{"formula": "MnAgTl2Te4", "sg": "I-42m", "xc": "GAM", "net magnetic moment [μB/atom]": 0.55}
{"formula": "CrAl4", "sg": "I4/m", "case": "spins alternating (110) planes", "xc": "HSE06", "net magnetic moment [μB/atom]": 0.00}
{"formula": "hexagonal VPt3", "sg": "P63/mmc, #194", "case": "spins alternating (0001) planes", "xc": "HSE06", "net magnetic moment [μB/atom]": 0.00, "measured": "VPt3 (Cu3Au type, Pm-3m): saturation moment per atom 0.0253 μB (atomically ordered)"}
{"formula": "Pu4SeS3", "sg": "Pm-3m", "case": "+0.8% biaxial strain in the (001) plane", "xc": "PBEsol", "net magnetic moment [μB/atom]": 2.80}
{"formula": "ScBi3Ru2O9", "sg": "C2/m", "xc": "HSE06", "net magnetic moment [μB/atom]": 0.14}
{"formula": "Co4N", "sg": "Pm-3m", "case": "at 4 GPa", "xc": "PBEsol", "net magnetic moment [μB/atom]": 1.22}
{"formula": "cubic NbFe2", "sg": "Fd-3m, #227", "case": "spins ferromagnetic", "xc": "LAK", "net magnetic moment [μB/atom]": 1.53}
{"formula": "orthorhombic VPSiO", "sg": "Pmc21, #26", "xc": "PBEsol", "remark": "not the ground state", "net magnetic moment [μB/atom]": 0.13}
{"formula": "α-oxygen", "case": "+2% uniaxial strain along [010]", "xc": "HISS", "remark": "doubtful: a reported test of magnetic order or of stability may not show what is said of it", "net magnetic moment [μB/atom]": 1.00}
{"formula": "cubic iron chromium sulfide (FeCr2S4)", "sg": "Fd-3m, #227", "case": "+1% uniaxial strain along [001], other dimensions held", "xc": "r2SCAN", "net magnetic moment [μB/atom]": 0.29, "measured": "unstrained FeCr2S4 (normal spinel, Fd-3m): saturation moment per atom 0.2686 μB (single crystal, 4.2 K, SQUID magnetometry)"}
{"formula": "monoclinic PtCoSn", "sg": "C2/m, #12", "case": "on the lattice of PtCoGa", "xc": "r2SCAN", "net magnetic moment [μB/atom]": 0.41}
{"formula": "hexagonal Mn2CoN", "sg": "P-6m2, #187", "case": "on the lattice of Mn2IrN", "xc": "BLYP", "net magnetic moment [μB/atom]": 0.69}
{"formula": "tetragonal LaCrCl2F4", "sg": "I4/mmm, #139", "xc": "PBEsol", "net magnetic moment [μB/atom]": 0.38}
{"formula": "tetragonal Fe4Pd3", "sg": "I4/mmm, #139", "case": "on the lattice of Fe4Co3", "xc": "r2SCAN", "net magnetic moment [μB/atom]": 1.79}
{"formula": "Cs2RbFeF6", "sg": "I4/m", "xc": "r2SCAN", "net magnetic moment [μB/atom]": 0.50}
{"formula": "Fe2Li6CuAg", "sg": "Cm", "xc": "r2SCAN", "net magnetic moment [μB/atom]": 0.54}
{"formula": "trigonal Fe2Co3", "sg": "P3m1, #156", "case": "-2% uniaxial strain along [0001]", "xc": "TASK", "net magnetic moment [μB/atom]": 2.18}
{"formula": "orthorhombic ScMn2B6", "sg": "Immm, #71", "case": "spins alternating (110) planes", "xc": "MS1", "net magnetic moment [μB/atom]": 0.00}
{"formula": "rhombohedral manganese carbodiimide (MnCN2)", "sg": "R-3m, #166", "xc": "PBEsol", "net magnetic moment [μB/atom]": 0.00}
{"formula": "FeRh2Ge", "sg": "I4/mmm", "case": "spins parallel", "xc": "r2SCAN", "net magnetic moment [μB/atom]": 1.04, "measured": "FeRh2Ge (phase not stated): saturation moment per atom 0.547 μB (77 K, in 3 kOe)"}
{"formula": "hexagonal Pd2Au3CoIn3", "sg": "P-62m, #189", "case": "at 5 GPa", "xc": "PBEsol", "net magnetic moment [μB/atom]": 0.16}
{"formula": "rhombohedral TaNbV2O6", "sg": "R3, #146", "xc": "r2SCAN", "net magnetic moment [μB/atom]": 0.40}
{"formula": "Ti2MnPt2CuIn2", "sg": "P-4m2", "xc": "HSE06", "net magnetic moment [μB/atom]": 0.46}
{"formula": "monoclinic Ca2CoNi3", "sg": "C2/m, #12", "case": "on the lattice of Ca2CoPt3", "xc": "r2SCAN", "net magnetic moment [μB/atom]": 0.03}